{"compound": "IrRhAl2", "space_group": "P4/mmm", "method": "PBEsol", "density [g/cm³]": 10.93, "mean distance to the nearest neighbour [Å]": 2.582, "mean distance from Ir to its 8 nearest neighbours [Å]": 2.582, "mean distance from Rh to its 8 nearest neighbours [Å]": 2.582}
{"compound": "Ru4Al3Si", "space_group": "Im-3m", "method": "PBEsol", "density [g/cm³]": 8.278, "mean distance to the nearest neighbour [Å]": 2.557, "lattice constant a [Å]": 5.905, "mean distance from Al to its 8 nearest neighbours [Å]": 2.557, "mean distance from Si to its 8 nearest neighbours [Å]": 2.557}
{"compound": "rock-salt RbI", "method": "PBEsol", "density [g/cm³]": 3.626, "mean distance to the nearest neighbour [Å]": 3.650, "lattice constant a [Å]": 7.300, "mean distance from the I site to its 6 nearest neighbours [Å]": 3.650, "expt.": "density = 3.55 g/cm³ (cubic, 298 K), a = 7.32 Å (rocksalt)"}
{"compound": "TiAgIr2", "space_group": "P4/mmm", "method": "PBEsol", "density [g/cm³]": 15.33, "mean distance to the nearest neighbour [Å]": 2.724, "lattice constant a [Å]": 3.947, "lattice constant c [Å]": 3.756, "mean distance from the Ir site to its 12 nearest neighbours [Å]": 2.747}
{"compound": "BaPd2P2", "space_group": "I4/mmm", "method": "PBEsol", "density [g/cm³]": 7.477, "mean distance to the nearest neighbour [Å]": 2.587, "lattice constant a [Å]": 4.322, "mean distance from the Ba site to its 16 nearest neighbours [Å]": 3.268}
{"compound": "zinc-blende GaP", "space_group": "F-43m", "system": "(001) plane strained biaxially by -1.2%", "method": "PBEsol", "density [g/cm³]": 4.217, "mean distance to the nearest neighbour [Å]": 2.344, "shortest distance from Ga to its first shell of neighbours [Å]": 2.344, "longest distance from Ga to its first shell of neighbours [Å]": 2.344, "strain normal to the (001) plane [%]": 1.030, "expt.": "unstrained GaP (zincblende, F-43m): density = 4.13 g/cm³ (300 K)"}
{"compound": "HfMg2B6", "space_group": "R-3m", "method": "PBEsol", "density [g/cm³]": 5.612, "mean distance to the nearest neighbour [Å]": 2.004, "lattice constant a [Å]": 5.360, "lattice constant c [Å]": 10.42, "mean distance from Mg to its 12 nearest neighbours [Å]": 2.494, "mean distance from Hf to its 12 nearest neighbours [Å]": 2.487}
{"compound": "LaIr3B2", "space_group": "P6/mmm", "method": "PBEsol", "density [g/cm³]": 14.97, "mean distance to the nearest neighbour [Å]": 2.362, "lattice constant a [Å]": 5.541, "lattice constant c [Å]": 3.075, "mean distance from the Ir site to its 4 nearest neighbours [Å]": 2.219, "expt.": "a = 5.546, c = 3.115 Å (300 K, powder XRD)"}
{"compound": "Zn3HgTe4", "space_group": "P-43m", "method": "PBEsol", "density [g/cm³]": 6.385, "mean distance to the nearest neighbour [Å]": 2.659, "lattice constant a [Å]": 6.179, "mean distance from Zn to its 4 nearest neighbours [Å]": 2.641, "mean distance from Hg to its 4 nearest neighbours [Å]": 2.787}
{"compound": "w-BN", "method": "rev-vdW-DF2", "density [g/cm³]": 3.464, "mean distance to the nearest neighbour [Å]": 1.565, "lattice constant a [Å]": 2.551, "lattice constant c [Å]": 4.221, "shortest distance from B to another atom [Å]": 1.565, "expt.": "density = 3.49 g/cm³ (w-BN, wurtzite-like), a = 2.55, c = 4.215 Å (wurtzite (B4), X-ray powder diffraction)"}
{"compound": "CrB-type MoB", "method": "PBEsol", "density [g/cm³]": 8.721, "mean distance to the nearest neighbour [Å]": 2.073, "lattice constant a [Å]": 3.131, "lattice constant b [Å]": 8.461, "lattice constant c [Å]": 3.070, "mean distance from the Mo site to its 7 nearest neighbours [Å]": 2.342, "expt.": "density = 8.4 g/cm³ (β), a = 3.142, b = 8.496, c = 3.072 Å (on the paper's own axes)"}
{"compound": "CsKCl2", "space_group": "P4/mmm", "method": "PBEsol", "density [g/cm³]": 2.746, "mean distance to the nearest neighbour [Å]": 3.323, "mean distance from K to its 6 nearest neighbours [Å]": 3.324, "mean distance from Cs to its 6 nearest neighbours [Å]": 3.324}
{"compound": "L10 AgPd", "space_group": "P4/mmm", "method": "PBEsol", "density [g/cm³]": 11.47, "mean distance to the nearest neighbour [Å]": 2.782, "mean distance from Ag to its 12 nearest neighbours [Å]": 2.799, "mean distance from Pd to its 12 nearest neighbours [Å]": 2.799}
{"compound": "InCu2Sn", "space_group": "P-6m2", "method": "PBEsol", "density [g/cm³]": 8.265, "mean distance to the nearest neighbour [Å]": 2.584, "lattice constant a [Å]": 4.083, "lattice constant c [Å]": 5.017, "mean distance from the In site to its 6 nearest neighbours [Å]": 2.673}
{"compound": "Y2AlN3", "space_group": "P-3m1", "method": "PBEsol", "density [g/cm³]": 5.551, "mean distance to the nearest neighbour [Å]": 2.281, "lattice constant a [Å]": 3.284, "lattice constant c [Å]": 7.902, "mean distance from the Y site to its 6 nearest neighbours [Å]": 2.370}
{"compound": "CuY", "space_group": "Pm-3m", "method": "PBEsol", "density [g/cm³]": 6.342, "mean distance to the nearest neighbour [Å]": 2.960, "lattice constant a [Å]": 3.417, "mean distance from the Y site to its 8 nearest neighbours [Å]": 2.960, "expt.": "a = 3.476 Å (CsCl type, 298 K)"}
{"compound": "PdRh3", "space_group": "Pm-3m", "method": "PBEsol", "density [g/cm³]": 12.53, "mean distance to the nearest neighbour [Å]": 2.689, "lattice constant a [Å]": 3.803, "mean distance from Pd to its 12 nearest neighbours [Å]": 2.689, "mean distance from Rh to its 12 nearest neighbours [Å]": 2.689}
{"compound": "rock-salt CsCl", "space_group": "Fm-3m", "method": "PBEsol", "density [g/cm³]": 3.421, "mean distance to the nearest neighbour [Å]": 3.444, "lattice constant a [Å]": 6.889, "mean distance from the Cs site to its 6 nearest neighbours [Å]": 3.444, "expt.": "density = 3.23 g/cm³ (halite type, high-temperature phase), a = 6.94 Å (β, NaCl type)"}
{"compound": "RhIn3", "space_group": "Pm-3m", "method": "r2SCAN", "density [g/cm³]": 9.405, "mean distance to the nearest neighbour [Å]": 3.034, "lattice constant a [Å]": 4.291, "mean distance from the In site to its 12 nearest neighbours [Å]": 3.034}
{"compound": "In2GaP3", "space_group": "I-4m2", "method": "PBEsol", "density [g/cm³]": 4.612, "mean distance to the nearest neighbour [Å]": 2.460, "lattice constant a [Å]": 4.046, "lattice constant c [Å]": 17.26, "mean distance from the Ga site to its 4 nearest neighbours [Å]": 2.396}
{"compound": "Pb3NBi", "space_group": "Pm-3m", "method": "PBEsol", "density [g/cm³]": 11.03, "mean distance to the nearest neighbour [Å]": 2.722, "lattice constant a [Å]": 5.028, "mean distance from the Pb site to its 2 nearest neighbours [Å]": 2.514}
{"compound": "minrecordite CaZnC2O6", "method": "PBEsol", "density [g/cm³]": 3.505, "mean distance to the nearest neighbour [Å]": 1.481, "lattice constant a [Å]": 4.821, "lattice constant c [Å]": 15.92, "mean distance from the Zn site to its 6 nearest neighbours [Å]": 2.100, "expt.": "density = 3.45 g/cm³ (minrecordite), a = 4.818, c = 16.029 Å (minrecordite)"}
{"compound": "zinc-blende AlN", "method": "PBEsol", "density [g/cm³]": 3.248, "mean distance to the nearest neighbour [Å]": 1.895, "lattice constant a [Å]": 4.376, "mean distance from the Al site to its 4 nearest neighbours [Å]": 1.895, "expt.": "a = 4.38 Å (zincblende, metastable polytype); AlN (P63mc): density = 3.255 g/cm³ (ceramic, 98-99.8% purity)"}
{"compound": "AuCu3-type YIn3", "space_group": "Pm-3m", "method": "PBEsol", "density [g/cm³]": 7.554, "mean distance to the nearest neighbour [Å]": 3.229, "lattice constant a [Å]": 4.567, "mean distance from the In site to its 12 nearest neighbours [Å]": 3.229, "expt.": "a = 4.6 Å (diffraction)"}
{"compound": "Au", "space_group": "Fm-3m", "system": "+3% biaxial strain in the (110) plane", "method": "PBEsol", "density [g/cm³]": 18.71, "mean distance to the nearest neighbour [Å]": 2.798, "shortest distance from Au to its first shell of neighbours [Å]": 2.798, "longest distance from Au to its first shell of neighbours [Å]": 2.973, "strain normal to the (110) plane [%]": -3.068, "expt.": "unstrained Au (Fm-3m): density = 19.32 g/cm³ (cast)"}
{"compound": "wurtzite AlP", "method": "PBEsol", "density [g/cm³]": 2.351, "mean distance to the nearest neighbour [Å]": 2.367, "lattice constant a [Å]": 3.862, "lattice constant c [Å]": 6.340, "mean distance from the P site to its 4 nearest neighbours [Å]": 2.369, "expt.": "AlP (cubic, F-43m): density = 2.4 g/cm³ (300 K)"}
{"compound": "fluorite-type PtGa2", "space_group": "Fm-3m", "system": "-1% biaxial strain in the (110) plane", "method": "PBEsol", "density [g/cm³]": 10.78, "mean distance to the nearest neighbour [Å]": 2.553, "shortest distance from Pt to its first shell of neighbours [Å]": 2.553, "longest distance from Pt to its first shell of neighbours [Å]": 2.564, "strain normal to the (110) plane [%]": 1.238}
{"compound": "RbO3I", "space_group": "R3m", "method": "r2SCAN", "density [g/cm³]": 4.659, "lattice constant a [Å]": 6.391, "lattice constant c [Å]": 7.870, "expt.": "density = 4.471 g/cm³ (305 K), a = 4.52 Å (perovskite, pseudocubic one-formula cell)"}
{"compound": "C54 NbSi2", "method": "PBEsol", "density [g/cm³]": 5.719, "mean distance to the nearest neighbour [Å]": 2.545, "lattice constant a [Å]": 4.774, "lattice constant b [Å]": 8.384, "lattice constant c [Å]": 8.653, "mean distance from the Nb site to its 10 nearest neighbours [Å]": 2.705, "expt.": "NbSi2 (hexagonal, P6222): density = 5.7 g/cm³ (298 K)"}
{"compound": "MgCdS2", "space_group": "P-4m2", "method": "PBEsol", "density [g/cm³]": 3.543, "mean distance to the nearest neighbour [Å]": 2.465, "lattice constant a [Å]": 4.068, "lattice constant c [Å]": 5.688, "mean distance from the S site to its 4 nearest neighbours [Å]": 2.482}
{"compound": "A15 Zr3Sn", "space_group": "Pm-3n", "method": "r2SCAN", "density [g/cm³]": 7.282, "mean distance to the nearest neighbour [Å]": 2.901, "lattice constant a [Å]": 5.635, "mean distance from the Zr site to its 14 nearest neighbours [Å]": 3.275, "expt.": "a = 5.65 Å (A15, rapidly quenched)"}
{"compound": "SrGaSnH", "space_group": "P3m1", "method": "PBEsol", "density [g/cm³]": 5.415, "mean distance to the nearest neighbour [Å]": 2.173, "lattice constant a [Å]": 4.422, "lattice constant c [Å]": 5.017, "mean distance from the Sn site to its 3 nearest neighbours [Å]": 2.659, "expt.": "a = 4.483, c = 5.191 Å (diffraction)"}